| compound | space group | case | functional | average volume per atom [A^3/atom] | measured |
|---|---|---|---|---|---|
| lithium manganese zirconium fluoride (LiMnZrF₇) | Cmcm | - | PBE+U | 15 | - |
| molybdenum niobium aluminum carbide (Mo₃Nb₃Al₂C₄) | P3̄m1 | -1.5% uniaxial strain along [11-20] | PET-MAD-S 1.6 (machine-learned potential) | 13 | - |
| RhCo intermetallic | R3̄m | -1% uniaxial strain along [1-100] | PBEsol | 12 | - |
| potassium trifluorocobaltate(II) (KCoF₃) | P4/mmm | - | MACE-MPA-0 (machine-learned potential) | 14 | KCoF3 (Pm-3m): volume = 13.49 Å³/atom (diffraction) |
| ordered Zr₀.₅Ti₀.₅N | P4/mmm | - | PBEsol | 11 | - |
| cobalt nickel silicide (CoNi₄Si₁₀) | R3̄m | -2.25% uniaxial strain along [0001] | r2SCAN | 13 | - |
| BaSrPb2O6 | P4/mmm | - | PBEsol | 15 | - |
| tungsten chromium oxide (WCrO₄) | Cmmm | +1.5% uniaxial strain along [001] | PBE | 11 | - |